Simulation summary

Compound; Space group; Case; experiment; Method; Result
AlB2-type CrB2; P6/mmm; -; C33 343.3 GPa (single crystal, 300 K, rectangular parallelepiped resonance), C44 143.1 GPa (single crystal, 300 K, rectangular parallelepiped resonance), C66 233.2 GPa (single crystal, 300 K, rectangular parallelepiped resonance); BLYP; "stiffness matrix element C33 385 GPa; stiffness matrix element C44 114 GPa; stiffness matrix element C66 219 GPa"
Tl₂TeI₆; P2₁/c; -; volume 40.12 Å³/atom (diffraction); optB88-vdW; average volume per atom 41.0 Å3/atom
chromium carbide Cr₃C₂; Pnma; -; volume 9.02 Å³/atom (diffraction); r²SCAN; average volume per atom 8.9 Å3/atom
3C-SiC; F-43m; -; zone-centre LO phonon 971 cm⁻¹ (3C, single crystal, 298 K, Raman); revPBE+D3; "highest zone-centre mode frequency (LO/TO splitting included) 980 1/cm; LO(Γ) frequency 980 1/cm"
rubidium copper vanadium sulfide RbCu₂VS₄; Ama2; structure from r2SCAN relaxation; band gap 1.45 eV (optical measurement); r²SCAN0; calculated electronic band gap 3.02 eV
W10O29; P2/m; -; -; rev-vdW-DF2; spin moment at the W site 0.00 μB
galaxite (Al₂MnO₄); -; -; bulk modulus 200 GPa (single crystal, Brillouin scattering); rev-vdW-DF2; incompressibility 186 GPa
BiMg2VO6; Pnma; -; -; B3LYP; optical permittivity ε_opt 3.53
hexagonal VB₂; -; -; -; MS2; net magnetic moment μ 0.00 Bohr magnetons per atom
CsGeB₃O₇; Pna2₁; -; volume 13.69 Å³/atom (293 K, diffraction); revPBE; average volume per atom 15.6 Å3/atom
orthorhombic EuF₃; -; -; a = 6.616, b = 7.013, c = 4.392 Å (diffraction, on the paper's own axes); HSE06; "a 6.632 Å; cell length b 7.031 Å; c lattice constant 4.406 Å"
CsScSe₂O₆; Pnma; -; optical gap 5.2 eV (298 K, UV-vis diffuse reflectance); r²SCANh; calculated electronic band gap 5.64 eV
bismuth gallium oxide Bi₂Ga₄O₉; Pbam; -; a = 7.93, b = 8.31, c = 5.92 Å (diffraction, on the paper's own axes); optB88-vdW; "a 7.979 Å; cell length b 8.418 Å; c lattice constant 5.975 Å"
monoclinic B₂S₃; -; -; -; PBE0; calculated Eg (direct) 4.24 eV
CuLa₃O₂S₃; Pnma; structure from r2SCAN relaxation; -; HISS; calculated Eg (direct) 2.17 eV
intermetallic Nb₃Ir; Pm-3n; -; Debye temperature 409 K (A15); MS2; "longitudinal elastic wave velocity 5.77 km s⁻¹; transverse acoustic velocity 3.09 km s⁻¹; ΘD 397 K"
bytízite (Cu₃SbSe₃); -; structure from r2SCAN relaxation; optical gap 0.95 eV (roughly, from a Tauc plot for an indirect gap, at room temperature, by optical absorption, on a powder); GLLB-SC; calculated electronic band gap 1.49 eV
antifluorite K₂O; -; -; -; GGA-PBE; calculated Eg (direct) 2.16 eV
ZnCs₂Ge₃S₈; P2₁/c; -; volume 27.55 Å³/atom (293 K, diffraction); GGA-PBE; average volume per atom 30.9 Å3/atom
akermanite MgCa₂Si₂O₇; -; -; -; GGA-PBEsol; calculated Eg (direct) 4.95 eV
yttrium gallium garnet (Ga₅Y₃O₁₂); -; -; volume 11.55 Å³/atom (diffraction); rVV10; average volume per atom 12.1 Å3/atom
scheelite-type CaMoO4; I41/a; -; shear modulus 40 GPa (tetragonal, single crystal, 298 K, Hill average of single-crystal constants, adiabatic, ultrasonic pulse), Young's modulus 103 GPa, Poisson's ratio 0.286 (tetragonal, single crystal, 298 K, Hill average of single-crystal constants, adiabatic, ultrasonic pulse), C11 145 GPa (tetragonal, single crystal, 298 K), C12 64.8 GPa (single crystal, 293 K), C13 47 GPa (powellite, single crystal, 298 K); MS2; "isotropic shear modulus 38.5 GPa; E (polycrystalline average) 99.9 GPa; ν_iso 0.296; stiffness matrix element C11 146 GPa; stiffness matrix element C12 63.7 GPa; stiffness matrix element C13 48.8 GPa"
cubic perovskite TiBaO₃; -; -; "Young's modulus 120 GPa (cubic, ceramic, above Tc), C11 214 GPa (cubic), C12 140 GPa (cubic); TiBaO3 (P4mm): Poisson's ratio 0.3 (ceramic, approximate value); TiBaO3 (tetragonal, P4mm): shear modulus 67 GPa (polycrystal, 293 K, isotropic average from single-crystal data)"; HSE06; "isotropic shear modulus 122 GPa; E (polycrystalline average) 300 GPa; ν_iso 0.231; stiffness matrix element C11 321 GPa; stiffness matrix element C12 118 GPa; stiffness matrix element C13 118 GPa"
MgBr2; P-3m1; -; -; PET-OMATPES (a learned potential that was trained on r²SCAN), at its own relaxed structure and not DFT's; average volume per atom 27.8 Å3/atom
bcc Ba; -; -; a = 5.025 Å (293 K); PBE+D3; a 4.923 Å
B2 RhHf; -; -; volume 16.80 Å³/atom (diffraction); revPBE; average volume per atom 17.8 Å3/atom
TiBr4; Pa-3; -; a = 11.272 Å (cubic); HSEsol; a 11.498 Å
Th3P4-type La₃Te₄; -; -; -; SCAN; formation energy per atom -1.77 eV atom⁻¹
rock-salt EuTe; Fm-3m; -; a = 6.603 Å (NaCl type); r²SCAN+D4; a 6.532 Å
LiMgPO4; Pnma; -; -; r²SCAN+D4; formation energy per atom -2.81 eV atom⁻¹
CdI2-type GeI₂; -; -; band gap 2.59 eV (optical measurement); r²SCANh; calculated Eg (direct) 2.87 eV
intermetallic Sc₅Sn₃; P6₃/mcm; -; -; MACE-MPA-0 (a learned potential that was trained on PBE), at its own relaxed structure and not DFT's; formation energy per atom -0.69 eV atom⁻¹